DFT results

r2SCAN+rVV10 run on Cl2GaI2Y in P-1, -1% (001) biaxial strain finished: cell parameter a = 7.732 Å, unit-cell parameter b = 7.956 Å, lattice parameter c = 8.361 Å, crystal density = 3.872 g/cm³, mean NN distance = 2.811 Å, shortest Ga nearest-neighbour distance = 2.940 Å
DFT (PBEsol) run on GaNi9Sc2 in P4/mmm, -2.4% (001) biaxial strain finished: cell parameter a = 3.547 Å, lattice parameter c = 11.04 Å, crystal density = 8.226 g/cm³, mean NN distance = 2.492 Å, shortest Ni nearest-neighbour distance = 2.476 Å, distance from nickel to the furthest atom in its first coordination sphere = 2.605 Å
DFT (PBEsol) run on Cr2N4NbTi in Cm finished: cell parameter a = 19.37 Å, unit-cell parameter b = 2.980 Å, lattice parameter c = 5.117 Å, crystal density = 6.792 g/cm³, conventional unit cell angle β = 95.28 °
DFT (PBEsol) run on CoFe4NiPt6 in P4/mmm finished: cell parameter a = 2.676 Å, lattice parameter c = 44.25 Å, crystal density = 15.84 g/cm³, mean NN distance = 2.636 Å, shortest Ni nearest-neighbour distance = 2.624 Å, distance from nickel to the furthest atom in its first coordination sphere = 2.676 Å
rev-vdW-DF2 run on TaVSSe3 in P3m1 finished: cell parameter a = 3.374 Å, lattice parameter c = 12.21 Å, crystal density = 6.906 g/cm³, mean NN distance = 2.503 Å
hybrid DFT (HSE06) run on Pt3Si3Ti2Zr in P3m1, -2% (0001) biaxial strain finished: cell parameter a = 4.104 Å, lattice parameter c = 10.46 Å, crystal density = 9.323 g/cm³, mean NN distance = 2.521 Å, shortest Ti nearest-neighbour distance = 2.500 Å, distance from titanium to the furthest atom in its first coordination sphere = 2.529 Å
DFT (r2SCAN) run on SbTe2Tl in R-3m, at 3 GPa finished: cell parameter a = 4.379 Å, lattice parameter c = 22.88 Å, crystal density = 7.622 g/cm³, mean NN distance = 3.113 Å, shortest Te nearest-neighbour distance = 3.056 Å, distance from tellurium to the furthest atom in its first coordination sphere = 3.284 Å [expt.: SbTe2Tl (CsCl2I type, R-3m) at ambient pressure: a = 4.425, c = 23.302 Å; SbTe2Tl (R-3m) at ambient pressure: density = 7.26 g/cm³]
DFT (r2SCAN) run on NiPdSiSr in P-6m2 finished: cell parameter a = 4.143 Å, lattice parameter c = 10.67 Å, crystal density = 5.881 g/cm³, mean NN distance = 2.597 Å
DFT (r2SCAN) run on YSc3Pd8Cu4 in Immm, -1.5% uniaxial strain along [001] finished: cell parameter a = 5.801 Å, unit-cell parameter b = 7.508 Å, lattice parameter c = 11.45 Å, crystal density = 8.857 g/cm³, mean NN distance = 2.731 Å, shortest Cu nearest-neighbour distance = 2.707 Å
DFT (r2SCAN) run on BrCaCl in Cmmm finished: cell parameter a = 8.994 Å, unit-cell parameter b = 9.711 Å, lattice parameter c = 4.262 Å, crystal density = 2.773 g/cm³, mean NN distance = 2.794 Å
rev-vdW-DF2 run on MgSnZn2O4 in Imm2 finished: cell parameter a = 5.595 Å, unit-cell parameter b = 5.596 Å, lattice parameter c = 8.443 Å, crystal density = 4.244 g/cm³, mean NN distance = 2.036 Å
DFT (r2SCAN) run on Pt5W in P4/mmm, at 15 GPa finished: cell parameter a = 2.719 Å, lattice parameter c = 11.89 Å, crystal density = 21.90 g/cm³, mean NN distance = 2.715 Å, shortest W nearest-neighbour distance = 2.711 Å, distance from tungsten to the furthest atom in its first coordination sphere = 2.719 Å
DFT (r2SCAN) run on BaPtSi3 in I4mm finished: cell parameter a = 4.421 Å, lattice parameter c = 10.09 Å, crystal density = 7.017 g/cm³, mean NN distance = 2.651 Å, shortest Pt nearest-neighbour distance = 2.458 Å, distance from platinum to the furthest atom in its first coordination sphere = 2.577 Å [expt.: a = 4.408, c = 10.017 Å (single crystal, single-crystal X-ray diffraction)]
DFT (r2SCAN) run on Cu3Mo in Pmmn finished: cell parameter a = 4.206 Å, unit-cell parameter b = 5.435 Å, lattice parameter c = 4.413 Å, crystal density = 9.436 g/cm³, mean NN distance = 2.522 Å, minimum distance from Mo to any other atom = 2.567 Å
r2SCAN+rVV10 run on C6H18Cr2N12 in R-3 finished: cell parameter a = 11.06 Å, lattice parameter c = 10.77 Å, crystal density = 1.582 g/cm³, mean NN distance = 1.121 Å, shortest Cr nearest-neighbour distance = 2.045 Å, distance from chromium to the furthest atom in its first coordination sphere = 2.085 Å
DFT (r2SCAN) run on Zr4CoGa3 in Pmm2 finished: cell parameter a = 3.779 Å, unit-cell parameter b = 3.846 Å, lattice parameter c = 10.18 Å, crystal density = 7.106 g/cm³, mean NN distance = 2.623 Å
DFT (r2SCAN) run on CSn in R3m finished: cell parameter a = 3.570 Å, lattice parameter c = 70.00 Å, crystal density = 6.742 g/cm³, mean NN distance = 2.186 Å, minimum distance from Sn to any other atom = 2.185 Å
DFT (r2SCAN) run on AuBiCa in P63mc, +3% (0001) biaxial strain finished: cell parameter a = 4.953 Å, lattice parameter c = 7.709 Å, crystal density = 9.046 g/cm³, mean NN distance = 3.032 Å, shortest Au nearest-neighbour distance = 2.981 Å, distance from gold to the furthest atom in its first coordination sphere = 3.133 Å
hybrid DFT (HSE06) run on Mg2Pb4Se5Te in P-3m1, +1.2% (11-20) biaxial strain finished: cell parameter a = 4.272 Å, lattice parameter c = 21.27 Å, crystal density = 6.993 g/cm³, mean NN distance = 2.974 Å, shortest Se nearest-neighbour distance = 2.816 Å, distance from selenium to the furthest atom in its first coordination sphere = 3.108 Å
r2SCAN+rVV10 run on HfS3Se5Sn3 in P3m1, -1% (0001) biaxial strain finished: cell parameter a = 3.714 Å, lattice parameter c = 24.69 Å, crystal density = 5.774 g/cm³, mean NN distance = 2.628 Å, shortest S nearest-neighbour distance = 2.545 Å, distance from sulfur to the furthest atom in its first coordination sphere = 2.591 Å
DFT (PBEsol) run on BCo2 in I4/mcm finished: cell parameter a = 4.901 Å, lattice parameter c = 4.174 Å, crystal density = 8.523 g/cm³, mean NN distance = 2.098 Å, shortest B nearest-neighbour distance = 2.087 Å, distance from boron to the furthest atom in its first coordination sphere = 2.104 Å [expt.: a = 5.012, c = 4.22 Å (C16 (CuAl2 type)), density = 8100 kg/m³]
hybrid DFT (HSE06) run on NaCdI3 in R-3 finished: cell parameter a = 7.717 Å, lattice parameter c = 21.64 Å, crystal density = 4.608 g/cm³, mean NN distance = 3.024 Å, shortest Cd nearest-neighbour distance = 2.988 Å, distance from cadmium to the furthest atom in its first coordination sphere = 3.039 Å
rVV10 run on HfS8Sn2V in P3m1, spin-paired calculation finished: cell parameter a = 3.621 Å, lattice parameter c = 23.25 Å, crystal density = 4.549 g/cm³, mean NN distance = 2.551 Å
DFT (r2SCAN) run on Al8CoIrPt4 in C2/m, -0.8% (010) biaxial strain finished: cell parameter a = 13.75 Å, unit-cell parameter b = 4.223 Å, lattice parameter c = 7.208 Å, crystal density = 10.05 g/cm³, mean NN distance = 2.508 Å, shortest Co nearest-neighbour distance = 2.541 Å
r2SCAN+D3(BJ) run on Ta2Te3 in C2/m, -0.5% (001) biaxial strain finished: cell parameter a = 14.53 Å, unit-cell parameter b = 3.499 Å, lattice parameter c = 12.23 Å, crystal density = 9.488 g/cm³, mean NN distance = 2.798 Å, shortest Te nearest-neighbour distance = 2.775 Å [expt.: Ta2Te3 (C2/m): b = 3.5, c = 12.237 Å (powder, Guinier X-ray diffraction, on the paper's own axes)]
DFT (r2SCAN) run on CSi2Ti2V2 in Cm finished: cell parameter a = 10.01 Å, unit-cell parameter b = 2.984 Å, lattice parameter c = 7.236 Å, crystal density = 4.747 g/cm³, mean NN distance = 2.164 Å, conventional unit cell angle β = 120.7 °
DFT (r2SCAN) run on IrO3 in R-3c finished: cell parameter a = 4.826 Å, lattice parameter c = 12.78 Å, crystal density = 9.282 g/cm³, mean NN distance = 1.916 Å, shortest O nearest-neighbour distance = 1.916 Å, distance from oxygen to the furthest atom in its first coordination sphere = 1.916 Å
DFT (r2SCAN) run on CrRh2Pb in I4/mmm, +1% biaxial strain in the (001) plane finished: cell parameter a = 4.208 Å, lattice parameter c = 7.261 Å, crystal density = 12.01 g/cm³, mean NN distance = 2.779 Å, shortest Cr nearest-neighbour distance = 2.779 Å, distance from chromium to the furthest atom in its first coordination sphere = 2.976 Å
r2SCAN+D3(BJ) run on C30H16N9 in P-1, at 1 GPa finished: cell parameter a = 7.555 Å, unit-cell parameter b = 12.49 Å, lattice parameter c = 12.96 Å, crystal density = 1.463 g/cm³, mean NN distance = 1.156 Å, shortest N nearest-neighbour distance = 1.158 Å [expt.: C30H16N9 (P-1): a = 7.727, b = 13.142, c = 13.315 Å (single crystal, 100 K, single-crystal X-ray diffraction, on the paper's own axes)]
r2SCAN+D3(BJ) run on C2H12F6N2Si in C2/c finished: cell parameter a = 9.534 Å, unit-cell parameter b = 9.532 Å, crystal density = 1.665 g/cm³, mean NN distance = 1.249 Å, conventional unit cell angle β = 99.06 °, shortest Si nearest-neighbour distance = 1.679 Å
DFT (PBEsol) run on CaCoSn in P4/nmm finished: cell parameter a = 4.367 Å, lattice parameter c = 6.780 Å, crystal density = 5.593 g/cm³, mean NN distance = 2.706 Å
DFT (r2SCAN) run on Ga4Al3Sb4As3 in Imm2 finished: cell parameter a = 4.218 Å, unit-cell parameter b = 4.221 Å, lattice parameter c = 41.50 Å, crystal density = 4.817 g/cm³, mean NN distance = 2.561 Å